DFT results

crystal	symmetry	case	observed	theory	remark	result
tetragonal Ga2 S1 Si1	I4̄2d	-	-	r2SCAN	-	λ (r2SCAN, 0.1 holes/atom) 1.16; Allen–Dynes log-average phonon frequency (0.1 holes/atom, r2SCAN) 14.7 meV; superconducting critical temperature Tc at a hole doping of 0.1 per atom (anisotropic theory, r2SCAN) 15.1 K; superconducting Tc at 0.1 holes/atom (r2SCAN) 14.9 K
Ag3Se4Cl	R3m	-	-	r2SCAN, on the structure from HSEsol, of the electrons alone, at long wavelengths	-	refractive index n (r2SCAN) 2.646; birefringence calculated with r²SCAN 0.453
YIr3P	P4/nmm	-	-	r2SCAN	-	ΔHf -0.9 eV/atom
triclinic Al4 O11 Sc4	P1	-	-	r2SCAN+rVV10	-	ΔHf -3.5 eV/atom
Ca5NbN5	Pbcm	-	-	r2SCAN, harmonic	-	min. optical phonon freq. at Γ (DFT-r2SCAN, neg. if imag.) 44 cm-1; frequency of the top phonon branch at Γ at the r2SCAN level, ignoring LO-TO splitting 806 cm-1; lowest cell-doubling phonon frequency (r2SCAN, negative if imaginary) 27 cm-1; largest imaginary phonon frequency (r2SCAN, given as negative, 0 if none) 0 cm-1; maximum phonon wavenumber at the r2SCAN level 808 cm-1; mean phonon wavenumber at the r²SCAN level 314 cm-1
half-Heusler ScNiSb	F-43m	-	-	AMSET without the carriers' screening of phonons (r2SCAN's bands fitted to HSE06's, with spin-orbit coupling)	-	hole mobility at 600 K (AMSET) 150 cm²/(V s); AMSET power factor S²σ at optimal hole doping at 600 K 59.0 μW/(cm K²); Seebeck coefficient calculated with AMSET at 600 K and a hole concentration of 10¹⁹ cm⁻³ 320 uV/K; p-type zT_max at 600 K for an assumed κ_lat 1.32; hole mobility μh at 600 K along the second-highest-mobility axis (AMSET) 150 cm²/(V s); polar optical phonon scattering rate of holes in the pure crystal at 600 K 27.3 per ps
cubic B1 Fe6 Ga2	Fm3̄m	-	-	r2SCAN	-	shear modulus 28 GPa; elastic modulus (E) 79 GPa
Cd4ZnTe5	R3m	-	-	HSE06	-	HSE06 maximum zone-center phonon frequency without the non-analytical term correction 183 cm-1; HSE06 IIR of the most intense line 419 km/mol per formula unit; ΣI_IR/V (all modes, HSE06) 3.84 km/mol per Å³; strongest IR line intensity normalized to the sum of all IR intensities, calculated with HSE06 32 %; HSE06 frequency of the most intense IR mode 141 cm-1
tetragonal Fe2 Ge2 Ho1	I4/mmm	-	saturation moment per atom = 1.94 μB (along c, 2 K, SQUID magnetisation at 55 kOe)	r2SCAN+rVV10	4f moments left out	net spin moment 1.1 μB per atom
orthorhombic Mg3 Mo1 N4	Pmn2₁	temperature: 300, mass of: Mg, mass: 65.4	-	Boltzmann equation in r2SCAN, with Mg's mass set to 65.4	-	relative coherence contribution to the lattice thermal conductivity at 300 K (BTE, r2SCAN, one element's mass changed) 0.95 %; four-phonon contribution to the total scattering rate of heat-carrying phonons at 300 K with one element's mass modified (BTE, r2SCAN) 3.2 %; Λ50 at 300 K (phonon BTE, r2SCAN, mass of one element changed) 165.0 nm; lattice thermal conductivity along the a axis at 300 K from the Boltzmann transport equation in r2SCAN with the atomic mass of one element changed 32.66 W m⁻¹ K⁻¹; κL along b at 300 K (r2SCAN, phonon BTE, modified mass for one element) 28.48 W m⁻¹ K⁻¹; κL along c at 300 K (r2SCAN BTE, mass of one atomic species changed) 33.84 W m⁻¹ K⁻¹
trigonal Al1 Co1 Fe1 (112̄0) surface	P3m1	-	-	r2SCAN	-	vacuum work function 4.7 eV
hexagonal Sb1 Sc4 Te3	P6₃/mmc	-	-	r2SCAN	-	mass per unit volume 5.53 g cm⁻³; energy relative to competing phases -3 meV atom⁻¹; cohesive energy (E_coh) 4.49 eV/atom; N(EF) 0.49 per eV per atom
rhombohedral Bi4 S2 Se1	R3̄m	-	-	LDA	-	ΔHf -0.2 eV/atom
cubic In4 P3 Sb1	P4̄3m	-	-	r2SCAN+rVV10	-	theoretical min. direct gap 0.35 eV
monoclinic Ge2 Te3	C2	-	-	HSE06+D3	-	V/N 31 A^3/atom
cubic Al1 C1 Ti3	Pm3̄m	-	bulk modulus = 140.4 GPa (powder)	r2SCAN	-	incompressibility 162 GPa
Ga2TeSe2	I41md	-	-	DD-RSH-CAM with spin-orbit coupling	-	theoretical electronic band gap 2.9 eV
Sn4SiS6	Cc	-	-	HSE06	-	theoretical electronic band gap 1.7 eV
tetragonal Ge1 Sb1 Ti1	P4/nmm	-	-	the Boltzmann equation for a metal (r2SCAN, scaled by Ziman's formula, with PBEsol's spin-orbit correction)	-	Ziman resistivity ρe-ph at T = 77 K (r²SCAN plus SOC correction, if any) 3.43 μΩ cm
orthorhombic Ag1 Ba1 Mg4	Pmma	-	-	r2SCAN, from the optical spectrum	-	conduction-electron plasma energy 3.98 eV
BaTi2O5	Cmcm	-	-	HSE06, on the structure from r2SCAN, of the electrons alone, at long wavelengths	-	HSE06 birefringence 0.111; refractive index from the HSE06 hybrid functional 2.219
hexagonal Ru7 Ta1	P6̄m2	-	-	r2SCAN	-	shear modulus 165 GPa; elastic modulus (E) 422 GPa
orthorhombic Al9 Nd2 Rh3	Cmcm	-	-	r2SCAN	-	ΔHf -0.9 eV/atom
Be2PbSiAs4	I-4	(110) surface	-	r2SCAN	-	surface energy 0.8 J/m^2
trigonal Ag1 La6 Rh2	P3̄1m	-	-	r2SCAN	-	V/N 35 A^3/atom
triclinic lithium ditungstate (Li₂W₂O₇)	P1̄	(001) slab	-	r2SCAN	-	E_vac − E_VBM 8.5 eV
Sc5TiN6	C2/m	(10-1) surface	-	r2SCAN	-	vacuum work function 2.5 eV
Al2AsP	I-42d	-	-	r2SCAN+rVV10	-	net spin moment 0.0 μB per atom
monoclinic bismuth tungstate (Bi₂WO₆)	C2/m	-	-	HSE06 with independent particles	-	HSE06 Abbe number 19.2; HSE06 high-frequency dielectric constant in the independent-particle approximation 5.50; α_HSE06(248 nm) 39.03 per μm
orthorhombic Al3 N4 Sc1	Amm2	-	-	GW (G₀W₀@r2SCAN)	-	theoretical electronic band gap 4.6 eV
simple cubic barium bismuthate	-	-	BaBiO3 (orthorhombic): density = 7.88 g/cm³	r2SCAN	-	mass per unit volume 7.85 g cm⁻³; energy relative to competing phases 27 meV atom⁻¹; cohesive energy (E_coh) 4.54 eV/atom; N(EF) 0.16 per eV per atom
La2IrO6	P21/c	-	-	r2SCAN	-	mass per unit volume 7.12 g cm⁻³; energy relative to competing phases -31 meV atom⁻¹; cohesive energy (E_coh) 6.03 eV/atom